Computed values

crystal	symmetry	case	theory	remark	top optical phonon [cm-1]	measured
double perovskite WCa<sub>3</sub>O<sub>6</sub>	-	ε<sub>biax</sub> = +2.4% in the (100) plane	HSEsol+SOC	without LO-TO splitting	824	unstrained WCa3O6 (P21/c): highest zone-centre phonon 811 cm⁻¹ (powder, Raman)
CrRbF<sub>6</sub>	#148	ε<sub>biax</sub> = -3.6% in the (0001) plane	optPBE-vdW	without LO-TO splitting	639	-
CaF2-type Al<sub>2</sub>Pt	-	-	r2SCAN meta-GGA	without LO-TO splitting	298	-
In<sub>3</sub>AgAs<sub>2</sub>S<sub>2</sub>	#115	at 4.5 GPa	optPBE-vdW	without LO-TO splitting	292	-
ordered Mg<sub>0.4</sub>Cd<sub>0.6</sub>Se<sub>0.2</sub>Te<sub>0.8</sub>	#160	ε<sub>biax</sub> = +1.6% in the (10-10) plane	HSE06 hybrid DFT	without LO-TO splitting	293	-
ScSr<sub>2</sub>SbO<sub>6</sub>	#87	-	DFT (PBEsol)	without LO-TO splitting	766	-
Mo4ZnInC2	P-6m2	-	PET-MAD-S 1.6 (machine-learned potential)	without LO-TO splitting	585	-
Cd<sub>5</sub>ZnS<sub>4</sub>Se<sub>2</sub>	#8	-	r2SCAN meta-GGA	without LO-TO splitting	295	-
ordered ZnSn<sub>0.5</sub>Si<sub>0.5</sub>As<sub>2</sub>	#121	-	DFT (PBEsol)	without LO-TO splitting	401	-
Al<sub>2</sub>Ga<sub>3</sub>BAs<sub>6</sub>	#156	ε<sub>biax</sub> = +0.8% in the (0001) plane	GFN1-xTB (tight binding)	without LO-TO splitting	587	-
Ti2NiAg	P4mm	-	DFT (PBEsol)	without LO-TO splitting	309	-
TiSc<sub>4</sub>N<sub>4</sub>	#87	-	MACE-MPA-0 (machine-learned potential)	without LO-TO splitting	565	-